Simulation summary

crystal, space group, system, functional, remark, result, experimental value
Mn2FePb, P4/mmm, -, PBEsol, -, lattice constant a 3.970 Å; lattice constant c 3.694 Å; density 10.64 g/cm³; mean distance to the nearest neighbour 2.711 Å; mean distance from Pb to its 12 nearest neighbours 2.743 Å, -
GaBrI2, C2/m, -, HSE06+D3, -, lattice constant a 13.45 Å; lattice constant b 8.070 Å; lattice constant c 8.086 Å; density 3.793 g/cm³; mean distance to the nearest neighbour 2.477 Å; β of the conventional cell 126.4 °, -
TaPd, P4/nmm, +3% biaxial strain in the (001) plane, r2SCAN, -, lattice constant a 3.386 Å; lattice constant c 5.881 Å; density 14.15 g/cm³; mean distance to the nearest neighbour 2.735 Å; shortest distance from Pd to its first shell of neighbours 2.735 Å; longest distance from Pd to its first shell of neighbours 3.386 Å, -
Cd2I3Cl3, C2, +3% biaxial strain in the (001) plane, PBEsol, doubtful, lattice constant a 12.99 Å; lattice constant b 6.675 Å; lattice constant c 10.23 Å; strain normal to the (001) plane -2.319 %, -
CsKPdCl4, Pmmm, -, HSE06, -, lattice constant a 4.390 Å; lattice constant b 7.110 Å; lattice constant c 7.748 Å; density 2.885 g/cm³; mean distance to the nearest neighbour 2.634 Å; mean distance from Cl to its nearest neighbour 2.312 Å, -
α-stannous selenide, Pnma, -, r2SCAN+rVV10, -, lattice constant a 11.58 Å; lattice constant b 4.124 Å; lattice constant c 4.573 Å; density 6.014 g/cm³; mean distance to the nearest neighbour 2.753 Å; shortest distance from Se to its first shell of neighbours 2.753 Å, "a = 11.5, b = 4.1, c = 4.4 Å (orthorhombic, Pnma setting, powder X-ray diffraction, on the paper's own axes), density = 6.18 g/cm³ (orthorhombic)"
nickel(IV) oxide, P63mc, -, HSE06+D3, -, lattice constant a 2.761 Å; density 4.996 g/cm³; mean distance to the nearest neighbour 1.846 Å; shortest distance from Ni to its first shell of neighbours 1.846 Å; longest distance from Ni to its first shell of neighbours 1.846 Å, -
molybdenum(VI) sulfide, Imma, -2% biaxial strain in the (001) plane, r2SCAN, -, lattice constant a 6.693 Å; lattice constant b 7.894 Å; lattice constant c 5.767 Å; density 4.188 g/cm³; mean distance to the nearest neighbour 2.220 Å; shortest distance from Mo to its first shell of neighbours 2.315 Å, -
KRb3AuICl2, Pm, -, r2SCAN, -, lattice constant a 8.327 Å; lattice constant b 4.790 Å; lattice constant c 8.449 Å; density 3.608 g/cm³; mean distance to the nearest neighbour 3.323 Å; β of the conventional cell 109.5 °, -
PtPdSi, P4/nmm, -, r2SCAN, -, lattice constant a 3.742 Å; lattice constant c 6.235 Å; density 12.54 g/cm³; mean distance to the nearest neighbour 2.351 Å; mean distance from Pd to its 12 nearest neighbours 2.701 Å, -
Hf3ZrCN3, Pm-3m, -, r2SCAN, -, lattice constant a 4.569 Å; density 11.85 g/cm³; mean distance to the nearest neighbour 2.285 Å; shortest distance from Hf to its first shell of neighbours 2.285 Å; longest distance from Hf to its first shell of neighbours 2.285 Å, -
ordered Ga0.4Al0.6P0.4Sb0.6, R3m, -, HSE06, -, lattice constant a 4.151 Å; lattice constant c 51.16 Å; density 4.226 g/cm³; mean distance to the nearest neighbour 2.486 Å; shortest distance from P to its first shell of neighbours 2.376 Å; longest distance from P to its first shell of neighbours 2.488 Å, -
HfPtSi, P63mc, -, r2SCAN, -, lattice constant a 4.204 Å; lattice constant c 6.612 Å; density 13.18 g/cm³; mean distance to the nearest neighbour 2.574 Å, -
CdPbGePAs, P1, -, r2SCAN, -, lattice constant a 3.921 Å; lattice constant b 5.232 Å; lattice constant c 6.543 Å; density 6.606 g/cm³; mean distance to the nearest neighbour 2.536 Å; mean distance from Pb to its 4 nearest neighbours 2.869 Å, -
SrCaPtAu, F-43m, -, r2SCAN, -, lattice constant a 7.280 Å; density 8.949 g/cm³; mean distance to the nearest neighbour 3.152 Å, -
Ge2Si3C3, P3m1, -, r2SCAN, -, lattice constant a 3.241 Å; lattice constant c 11.34 Å; density 4.275 g/cm³; mean distance to the nearest neighbour 1.989 Å; shortest distance from Si to its first shell of neighbours 1.893 Å; longest distance from Si to its first shell of neighbours 2.333 Å, -
CdScAsS, R3m, -, r2SCAN, -, lattice constant a 4.242 Å; lattice constant c 20.70 Å; density 4.083 g/cm³; mean distance to the nearest neighbour 2.539 Å; mean distance from S to its 4 nearest neighbours 2.586 Å, -
plumbous oxide, Pnma, -1% biaxial strain in the (100) plane, r2SCAN+rVV10, -, lattice constant a 12.14 Å; lattice constant b 3.460 Å; lattice constant c 3.531 Å; density 9.995 g/cm³; mean distance to the nearest neighbour 2.220 Å; shortest distance from Pb to its first shell of neighbours 2.220 Å, "unstrained PbO (red, tetragonal, P4/nmm): density = 9.28 g/cm³ (293 K)"
KIBr2, P63/mmc, -, r2SCAN, -, lattice constant a 5.231 Å; lattice constant c 16.44 Å; density 2.778 g/cm³; mean distance to the nearest neighbour 2.875 Å, -
molybdenum monocarbide, Cmcm, at 4 GPa, r2SCAN, -, lattice constant a 3.014 Å; lattice constant b 9.756 Å; lattice constant c 2.978 Å; density 8.187 g/cm³; mean distance to the nearest neighbour 2.124 Å; shortest distance from Mo to its first shell of neighbours 2.124 Å, "MoC (hexagonal) at ambient pressure: density = 9150 kg/m³, or 9.15 g/cm³"
ordered Sr0.5Ca0.5O, I41/amd, -, r2SCAN, -, lattice constant a 5.000 Å; lattice constant c 9.926 Å; density 4.275 g/cm³; mean distance to the nearest neighbour 2.412 Å; mean distance from Ca to its 6 nearest neighbours 2.462 Å, -
GeSi5, I-4m2, -, r2SCAN, -, lattice constant a 3.874 Å; lattice constant c 16.39 Å; density 2.876 g/cm³; mean distance to the nearest neighbour 2.364 Å; shortest distance from Si to its first shell of neighbours 2.358 Å; longest distance from Si to its first shell of neighbours 2.391 Å, -
B2NP, P-4m2, +1.5% biaxial strain in the (110) plane, r2SCAN, -, lattice constant a 2.917 Å; lattice constant c 8.286 Å; density 3.139 g/cm³; mean distance to the nearest neighbour 1.765 Å; shortest distance from B to its first shell of neighbours 1.689 Å; longest distance from B to its first shell of neighbours 1.901 Å, -
ordered Mg0.5Zn0.5SnAs2, I-4, -, r2SCAN, -, lattice constant a 5.965 Å; lattice constant c 11.90 Å; density 4.917 g/cm³; mean distance to the nearest neighbour 2.532 Å; shortest distance from Zn to its first shell of neighbours 2.482 Å; longest distance from Zn to its first shell of neighbours 2.482 Å, -
ordered Ga0.5Al0.5N, P-4m2, at 2.5 GPa, r2SCAN, -, lattice constant a 3.128 Å; lattice constant c 8.818 Å; density 4.801 g/cm³; mean distance to the nearest neighbour 1.905 Å; shortest distance from N to its first shell of neighbours 1.885 Å; longest distance from N to its first shell of neighbours 1.942 Å, -
In5GaP4Sb2, C222, -0.5% uniaxial strain along [010], HSE06, -, lattice constant a 6.047 Å; lattice constant b 18.04 Å; lattice constant c 6.047 Å; density 5.092 g/cm³; mean distance to the nearest neighbour 2.547 Å; shortest distance from In to its first shell of neighbours 2.573 Å, -
CaCo2SiSb, I4mm, -2.4% biaxial strain in the (001) plane, r2SCAN, -, lattice constant a 3.880 Å; lattice constant c 11.08 Å; density 6.129 g/cm³; mean distance to the nearest neighbour 2.435 Å; shortest distance from Sb to its first shell of neighbours 2.475 Å; longest distance from Sb to its first shell of neighbours 2.475 Å, -
In2SbBi, I-42d, -, r2SCAN, -, lattice constant a 6.658 Å; lattice constant c 13.30 Å; density 6.313 g/cm³; mean distance to the nearest neighbour 2.865 Å; mean distance from Sb to its 4 nearest neighbours 2.848 Å, -
post-perovskite MgGeO3, Cmcm, -1% biaxial strain in the (100) plane, r2SCAN, -, lattice constant a 2.816 Å; lattice constant b 9.248 Å; lattice constant c 6.862 Å; density 5.386 g/cm³; mean distance to the nearest neighbour 1.920 Å; shortest distance from O to its first shell of neighbours 1.880 Å, "unstrained MgGeO3 (ilmenite, R-3): density = 4.97 g/cm³"
ordered Mg0.5Hg0.5S, Pmc21, -, r2SCAN, -, lattice constant a 4.117 Å; lattice constant b 7.054 Å; lattice constant c 6.687 Å; density 4.943 g/cm³; mean distance to the nearest neighbour 2.479 Å; mean distance from Mg to its 4 nearest neighbours 2.451 Å, -
ordered Mg0.5Hg0.5Se, I-42d, -1% uniaxial strain along [001], HSE06, -, lattice constant a 6.070 Å; lattice constant c 12.07 Å; density 5.719 g/cm³; mean distance to the nearest neighbour 2.600 Å; shortest distance from Se to its first shell of neighbours 2.576 Å; longest distance from Se to its first shell of neighbours 2.672 Å, -
Pb5SnS2Te4, Pm, -1.2% biaxial strain in the (100) plane, r2SCAN, -, lattice constant a 7.828 Å; lattice constant b 4.424 Å; lattice constant c 11.00 Å; density 7.537 g/cm³; mean distance to the nearest neighbour 2.991 Å; shortest distance from Pb to its first shell of neighbours 2.877 Å, -